MS-B86bl predicts that NbNi5 (#216) has a density of states within about 0.4 eV of the Fermi energy of 0.873 states/eV per atom.

hybrid DFT (HSE06) predicts that a Cr substitutional on Ti (site 2 of 2) in HfTi2RuO8 (#47) (1 in every 6 substituted) (remark: not the ground state) has a density of states within about 0.4 eV of the Fermi energy of 0.010 states/eV per atom, a net spin magnetic moment per cell of 10 μ_B and a largest local magnetic moment (spin contribution) of 2.628 μ_B.

MS-PBEl gives ordered CaAl0.5Ga3.5 (#21) a density of states within about 0.4 eV of the Fermi energy of 0.251 states/eV per atom.

DFT (r2SCAN) gives Ti3Ta2NbRu6 (#99) a density of states within about 0.4 eV of the Fermi energy of 0.986 states/eV per atom.

DFT (r2SCAN) predicts that an In substitutional on Si in Hf4SiN2 (#63) (1 in every 4 substituted) has a density of states within about 0.4 eV of the Fermi energy of 0.364 states/eV per atom.

HISS predicts that Mg5Si3 (Fmmm) has a density of states within about 0.4 eV of the Fermi energy of 0.216 states/eV per atom.

In experiments on Mn3IrSi (P213), the ordered moment is 2.97 μB (for Mn, 10 K, neutron powder diffraction). GAM predicts that Mn3IrSi (#198) has a density of states within about 0.4 eV of the Fermi energy of 0.875 states/eV per atom, an electron spin polarization in an energy window around EF of -15.72 % and a largest local magnetic moment (spin contribution) of 3.141 μ_B.

HISS predicts that LaFe (#166) has a density of states within about 0.4 eV of the Fermi energy of 0.678 states/eV per atom, an electron spin polarization in an energy window around EF of 1.46 % and a largest local magnetic moment (spin contribution) of 2.887 μ_B.

hybrid DFT (HSE06) gives an In substitutional on Zn (site 2 of 3) in Y6Zn5Sn (#12) (1 in every 10 substituted) a density of states within about 0.4 eV of the Fermi energy of 0.535 states/eV per atom.

DFT (PBEsol) predicts that a neutral Rh-on-Ru antisite in Zr3RuRh2 (P4/mmm) (24-atom cell) has a density of states within about 0.4 eV of the Fermi energy of 0.840 states/eV per atom.

r2SCAN+SOC gives a W substitutional on Ti in TiCuAl2 (#8) (1 in every 9 substituted) a density of states within about 0.4 eV of the Fermi energy of 0.593 states/eV per atom.

r2SCAN-L gives Ti16Nb4C15N (#8) a density of states within about 0.4 eV of the Fermi energy of 0.386 states/eV per atom.